According to HSE12s, InSb-IV [Cmcm] (remark: without LO-TO splitting) has a top optical phonon of 156 cm⁻¹. When InSb (zincblende, F-43m) is measured, the highest zone-centre phonon is 179.6 cm⁻¹ (300 K, polarized micro-Raman).